Simulation summary

Task: estimate the SevenNet-l3i5 (machine-learned potential) result for Co1 Cu1 In6 Pd8 (space group No. 139).
Answer: E$_{form}$ -0.39 eV/atom

Q: What does DFT (r2SCAN) give for Al2 N2 Ti3 V1 (space group No. 164) (P-3m1-type order, 17% pairs of dissimilar atoms)?
A: The mean density of states in a window of roughly ±0.4 eV centred on E$_F$ is 0.482 states/eV per atom and the energy relative to the P3m1 ordering is 0.308 meV/atom.

Task: estimate the DFT (r2SCAN) result for Ca2LaYMg4Si4 (space group C2/m).
Answer: average volume per atom 22.6 A^3/atom

Q: What does hybrid DFT (HSE06) give for Be2SnGePAs3 (space group P1) (at 1.5 GPa)?
A: The computed bandgap is 1.32 eV.

Q: What does hybrid DFT (HSE06) give for Co3 Ni1 S4 Se4 (space group No. 12)?
A: The computed bandgap is 0.00 eV.

Task: estimate the DFT (r2SCAN) result for Co1 Fe2 Ni1 Pd1 (space group No. 99).
Answer: mean density of states in a window of roughly ±0.2 eV centred on E$_F$ 0.652 states/eV per atom, electron spin polarization in an energy window around E$_F$ -57.18 % and largest single-site spin moment (m$_{max}$) 3.197 μ_B

Task: estimate the r2SCAN+SOC result for As1 Sc5 Te4 (space group No. 71).
Answer: average volume per atom 24.5 A^3/atom

Task: estimate the DD-RSH-CAM result for C2Cl4N3P (space group Cmcm).
Answer: computed E$_g$ (direct) 7.340 eV

Q: What does DFT (r2SCAN) give for ordered Sr$_{0.25}$Ca$_{0.75}$Ag (space group No. 156)?
A: The E$_{form}$ is -0.17 eV/atom.

Q: What does hybrid DFT (HSE06) give for Ca1 F6 In1 V1 (space group No. 149)?
A: The lattice parameter a is 5.743 Å, the lattice constant c is 5.788 Å, the volumetric mass density is 3.212 g cm⁻³ and the nearest-neighbor distance averaged over all atoms is 2.085 Å.

Q: What does DFT (r2SCAN) give for Al1 Pd2 (space group No. 194)?
A: The average volume per atom is 14.5 A^3/atom.

Q: What does hybrid DFT (HSE06) give for Ba1 Hf1 O8 Sb2 (space group No. 12) (under biaxial strain of +1.5% in the (001) plane, other dimensions fixed)?
A: The computed bandgap is 4.28 eV.

Task: estimate the rMS-RPBEl result for Ge1 S3 Sn1 (space group No. 162).
Answer: computed bandgap 0.00 eV
Experiment gives Ge1 S3 Sn1 (P21/c) a band gap of 2.23 eV.

Task: estimate the PET-OMat-S (machine-learned potential) result for Ti4IrNi3 (space group R-3m).
Answer: frequency of the lowest Γ-point optical mode (negative values denote imaginary frequencies) -65.92 1/cm

Q: What does DD-r2SCANH give for In1 Mo1 O4 (space group No. 164)?
A: The computed E$_g$ (direct) is 5.934 eV.

Q: What does hybrid DFT (HSE06) give for O7 S1 Sn4 (space group No. 146)?
A: The computed E$_g$ (direct) is 1.653 eV and the median energy of optical transitions is 8.199 eV.

Task: estimate the r2SCAN+D4+SOC result for As1 Cu1 K2 P1 Rb3 (space group No. 166) (R-3m-type order, 0% pairs of dissimilar atoms) (remark: doubtful: it includes the strain energy of another functional's geometry).
Answer: energy relative to the R3m ordering 0.830 meV/atom

Task: estimate the PET-OMat-S (machine-learned potential) result for IrCoCu2Al6 (space group P3m1).
Answer: E$_{form}$ -0.48 eV/atom

Task: estimate the DFT-PBEsol result for Al4GaNP4 (space group Imm2) (-1% uniaxial strain along [001]).
Answer: average volume per atom 18.1 A^3/atom

Task: estimate the DFT-PBEsol result for C6 Hf5 V1 (space group No. 12).
Answer: average volume per atom 11.7 A^3/atom

Task: estimate the MACE-MPA-0 (machine-learned potential) result for Au1 Co2 Sn1 (space group No. 123).
Answer: Voigt–Reuss–Hill shear modulus 45.17 GPa, polycrystalline Young's modulus (Hill) 121.6 GPa, elastic constant C$_{11}$ 209.9 GPa, elastic constant C$_{12}$ 85.95 GPa, elastic constant C$_{13}$ 120.8 GPa and elastic constant C$_{33}$ 132.1 GPa

Task: estimate the DFT (r2SCAN) result for Fe3 Mn2 Sn3 (space group No. 47) (remark: doubtful: it includes the strain energy of another functional's geometry).
Answer: E$_{form}$ 0.20 eV/atom

Task: estimate the DFT-PBEsol result for F6 Sc1 Tl1 (space group No. 148) (at the lattice parameters of InTlF$_6$).
Answer: CBM effective mass 0.86 m₀

Q: What does DFT-PBEsol give for N3 V4 (space group No. 139)?
A: The average volume per atom is 9.3 A^3/atom.

Q: What does DFT-PBEsol give for cubic perovskite BaMoO$_3$?
A: The average volume per atom is 12.9 A^3/atom.

Q: What does DFT (r2SCAN) give for AgPt4Zn3 (space group I4/mmm)?
A: The volumetric mass density is 15.27 g cm⁻³, the nearest-neighbor distance averaged over all atoms is 2.674 Å, the lattice parameter a is 4.032 Å, the lattice constant c is 14.50 Å and the average nearest-neighbor distance at the 12-coordinate Ag site is 2.805 Å.

Task: estimate the evGW0@PBEsol result for Ge2 N4 Si1 (space group No. 122).
Answer: computed E$_g$ (direct) 4.642 eV and median energy of optical transitions 10.94 eV

Q: What does r2SCAN+SOC give for Al3 Au1 Ti4 (space group No. 123)?
A: The average volume per atom is 16.2 A^3/atom.

Task: estimate the PBEsol+DMFT result for Au3 Cu3 Pd2 (space group No. 10).
Answer: largest local d moment surviving at long times in the paramagnet 0.022 μ_B, largest unscreened (instantaneous) d-shell local moment 0.623 μ_B and mass enhancement m*/m 1.018

Task: estimate the LC-ωPBE result for Lu1 N4 O2 Sc1 Ta2 (space group No. 42).
Answer: computed E$_g$ (direct) 6.926 eV and median energy of optical transitions 11.17 eV

Task: estimate the LDA+SOC result for rock-salt HgS.
Answer: mean density of states in a window of roughly ±0.2 eV centred on E$_F$ 0.476 states/eV per atom and avg. Fermi velocity v$_F$ 5.897 10⁵ m/s

Task: estimate the mBJ result for C1 Se2 (space group No. 64).
Answer: computed E$_g$ (direct) 2.461 eV